Calculated properties

| compound | symmetry | case | theory | result | lab value |
|---|---|---|---|---|---|
| ScVO4 | P21 | - | r²SCAN | mean atomic volume 10 Å3/atom | ScVO4 (I41/amd): volume = 11.79 Å³/atom (296 K, diffraction) |
| Fe₅SiB₂ | No. 140 | double counting: fixed, bands: r2scan, kelvin: 600 | r2SCAN+DMFT at 600 K with a fixed double counting, paramagnetic | paramagnetic DMFT band gap 0.0 eV; largest long-lived local moment along one axis in paramagnetic DMFT 0.57 Bohr magnetons; largest instantaneous local magnetic moment along one axis from DMFT 1.79 Bohr magnetons | Fe5SiB2 (I4/mcm): band gap = 0 eV (metallic, no gap) |
| SbAsS3 | P21/c | - | r2SCAN+rVV10 | enthalpy of formation -0.2 eV atom⁻¹ | - |
| VSI | No. 12 | - | HSE | theoretical Eg (direct) 1.23 eV | - |